DFT results

Within DFT (PBE), HgTiN2 (space group P3m1) is found to have a C33 of 238.0 GPa, a C44 of 19.67 GPa, a Poisson's ratio (Voigt–Reuss–Hill average) of 0.378, an aggregate compressional wave velocity V_P of 4.662 km/s, a polycrystalline shear wave velocity of 2.062 km/s and a θ_D from elastic constants of 282.9 K.
Zn substituting for Ga in SrLaGaO4 (space group I4mm) (1 in 5) was studied in DFT (PBEsol), where its substitution energy E_sub equals 2.92 eV.
MnP-type PtSi was studied in PET-OMat-S (machine-learned potential), where its atomic volume equals 15.3 Å³/atom. Experimentally, it has a volume of 14.79 Å³/atom (diffraction).
Within PET-OMat-S (machine-learned potential), a neutral nitrogen interstitial defect (N_i) in Pt (27-atom host supercell, chemical potentials taken from the elemental phases) is found to have an E_f of 1.92 eV.
The (11-20) surface of Ba2N (space group R-3m) (9.8 Å film) was studied in r2SCAN meta-GGA, where its surface energy per unit area equals 0.33 J m⁻².
Within TPSS, a neutral missing palladium atom (VPd) in SrPd2As2 (space group I4/mmm, no. 139) (simulation box of 25 atoms) is found to have a DOS within ~0.4 eV of E_F of 0.464 states/eV per atom.
the NbW (100) surface (space group Cmmm, no. 65) (8.0 Å slab) was studied in DFT (PBE) (remark: doubtful: it includes the strain energy of another functional's geometry), where its surface energy per unit area equals 3.21 J m⁻².
Within DFT-LDA, CrMnTe2 (space group P-3m1) is found to have a net magnetic moment μ of 1.95 μ_B/atom.
BiSb3Se2Te4 (space group R3m, no. 160) was studied in MACE-MPA-0+D3(BJ) (machine-learned potential), where its polycrystalline shear modulus in the Voigt-Reuss-Hill approximation equals 16.94 GPa, its E_VRH equals 43.17 GPa, its C11 equals 66.25 GPa, its C12 equals 22.15 GPa, its C13 equals 23.14 GPa and its C33 equals 33.30 GPa.
The (110) surface of cubic BAs (space group F-43m) (13.5 Å film) was studied in PBE0@PBE, where its theoretical direct band gap equals 2.998 eV. As measured, bulk BAs (F-43m) has a smallest direct gap of 4.12 eV (298 K, ellipsometry).
Within DFT-LDA, a hydrogen substitutional on nitrogen (HN) in TaNbCN (space group P3m1, no. 156) (dopant: H, 25%) is found to have a DOS within ~0.4 eV of E_F of 0.448 states/eV per atom.
Within DFT (PBE), the (001) surface of WPt (space group Pmma) (5.0 Å film) is found to have a theoretical E_gap of 0.00 eV.
Within DFT (PBEsol), a potassium substitutional on strontium (KSr) in CsCl-type SrCd (substituted fraction x = 1/16) is found to have a DOS within ~0.4 eV of E_F of 0.727 states/eV per atom.
the TiPdGe (10-10) surface (space group P-62m, no. 189) (3.8 Å slab) was studied in DFT (PBE), where its mean distance to the closest neighbouring atom equals 2.573 Å, its distance between the top and bottom atomic planes of the slab equals 2.565 Å and its minimum nearest-neighbour distance equals 2.530 Å.
A 2D form of AlCl3 (space group C2/m, no. 12) (N = 2 layers) was studied in vdW-DF-cx, where its theoretical direct band gap equals 5.217 eV.
the GaAlNP (11-20) surface (space group P3m1, no. 156) (5.2 Å slab) was studied in DFT (PBE), where its surface energy per unit area equals 0.60 J m⁻².
SnSi3Ge2C2 (space group Cm) was studied in DFT (PBE) (remark: doubtful: it includes the strain energy of another functional's geometry), where its enthalpy of formation equals 0.46 eV/atom.
the Al2S3 (0001) surface (space group R-3c, no. 167) (5.4 Å slab) was studied in optB86b-vdW, where its theoretical E_gap equals 2.04 eV. In experiments on bulk Al2S3 (wurtzite), the band gap is 4.1 eV (298 K).
Within DFT (PBE), Mn substituting for Cr in LaCrGe3 (space group P63/mmc) (16.7% Mn) is found to have a DOS within ~0.4 eV of E_F of 0.433 states/eV per atom, a spin polarization near the Fermi level of -12.01 %, a net magnetic moment of the simulation cell (spin only) of 7.269 Bohr magnetons and a largest single-site spin moment (m_max) of 1.580 Bohr magnetons.
Within optB88-vdW, the (11-20) surface of B2NP (space group R3m) (7.3 Å film) (remark: doubtful: it includes the strain energy of another functional's geometry) is found to have a surface energy per unit area of 0.78 J m⁻².
NbTaS2Se2 (space group P3m1, no. 156) was studied in PBE+D3(BJ) (remark: doubtful), where its DOS within ~0.4 eV of E_F equals 0.648 states/eV per atom.
A neutral P vacancy (next to 1 Ga and 3 In) in In2GaP3 (space group P3m1) (24-atom cell, from the pure elements) was studied in DFT (PBEsol) (remark: doubtful), where its E_f equals 2.33 eV.
the perovskite YTiO3 (100) surface (space group Pnma, no. 62) (5.7 Å slab) was studied in DFT (PBE), where its largest single-site spin moment (m_max) equals 0.424 Bohr magnetons.
Within DFT (PBE), a sheet of WS2 (space group P63/mmc) (1 layer) is found to have a theoretical direct band gap of 1.918 eV. In experiments on bulk WS2 (P63/mmc), the smallest direct gap is 2.0 eV (300 K, A exciton transition energy, exciton binding not added).
Within MACE-MPA-0 (machine-learned potential), a neutral Cu interstitial in Li16Nb2N8O (space group R-3) (27-atom cell, from the pure elements) is found to have an E_f of 2.58 eV.
Within PET-OMat-S (machine-learned potential), Ge2Se3S (space group C2) is found to have an incompressibility of 16 GPa.
A chlorine substitutional on selenium (ClSe) in wurtzite ZnSe (substituted fraction x = 1/18) was studied in DFT (PBEsol) (remark: doubtful), where its net magnetic moment of the simulation cell (spin only) equals 0.148 Bohr magnetons and its largest single-site spin moment (m_max) equals 0.006 Bohr magnetons.
Within HSE06 hybrid DFT, a sheet of Ge4I5Br3 (remark: doubtful) is found to have a VBM depth below vacuum of 6.32 eV.
InSe (space group Pnnm) was studied in DFT-LDA (remark: doubtful: it relaxed to a cell whose proportions differ from the given one's by over 8%), where its theoretical direct band gap equals 0.969 eV. Experiment gives InSe (rhombohedral, R3m) a smallest direct gap of 1.35 eV.
In2AlPAs2 (space group Cm, no. 8) was studied in PBE+D3(BJ), where its theoretical direct band gap equals 0.837 eV.
Within DFT-LDA, a bismuth substitutional on tin (BiSn) in NaCl-type SnSe (dopant: Bi, 6.25%) is found to have a theoretical energy separation between the highest filled and lowest empty states of 0.000 eV.
Within DFT-LDA, Ga4AlP5 (space group Imm2) is found to have a theoretical direct band gap of 1.643 eV.